Simulation summary

| Formula | Symmetry | Functional | Result | observed |
|---|---|---|---|---|
| HfZrTa2O8 | I-4 | GGA-PBEsol | mass density 9.751 g/cm³; mean NN distance 2.008 Å; a 5.042 Å; c 10.18 Å; mean Zr–neighbor distance (4 nearest neighbors) 2.131 Å; mean Ta–neighbor distance (4 nearest neighbors) 1.985 Å | - |
| La2YNbO7 | Ama2 | GGA-PBE | mass density 5.950 g/cm³; mean NN distance 2.130 Å; a 7.747 Å; b-axis lattice constant 7.560 Å; c 10.89 Å; mean La–neighbor distance (4 nearest neighbors) 2.428 Å | - |
| Hf3SnZr4S16 | C2/m | PBE+D3(BJ) | mass density 4.848 g/cm³; mean NN distance 2.544 Å; a 11.51 Å; b-axis lattice constant 14.52 Å; c 8.513 Å; angle β between the conventional lattice vectors a and c 132.4 ° | - |
| CuAu-ordered InGaP2 | P-4m2 | GGA-PBEsol | mass density 4.529 g/cm³; mean NN distance 2.416 Å; mean In–neighbor distance (4 nearest neighbors) 2.520 Å; mean Ga–neighbor distance (4 nearest neighbors) 2.381 Å | - |
| Ru4Co2CuNiAl4 | C2/m | GGA-PBE | mass density 8.152 g/cm³; mean NN distance 2.512 Å; a 8.204 Å; b-axis lattice constant 6.015 Å; c 6.541 Å; angle β between the conventional lattice vectors a and c 108.3 ° | - |
| CoMnP | Pnma | GGA-PBE | mass density 7.114 g/cm³; mean NN distance 2.258 Å; a 5.882 Å; b-axis lattice constant 3.447 Å; c 6.669 Å; mean Mn–neighbor distance (15 nearest neighbors) 2.701 Å | a = 5.96, b = 3.49, c = 6.717 Å (diffraction, on the paper's own axes) |
| Al3GaN4 | P-43m | GGA-PBE | mass density 3.918 g/cm³; mean NN distance 1.916 Å; mean Al–neighbor distance (4 nearest neighbors) 1.908 Å; mean Ga–neighbor distance (4 nearest neighbors) 1.969 Å | - |
| ScGa3In2N6 | Pm | GGA-PBEsol | mass density 7.242 g/cm³; mean NN distance 2.114 Å; a 5.465 Å; b-axis lattice constant 3.122 Å; c 7.630 Å; angle β between the conventional lattice vectors a and c 90.33 ° | - |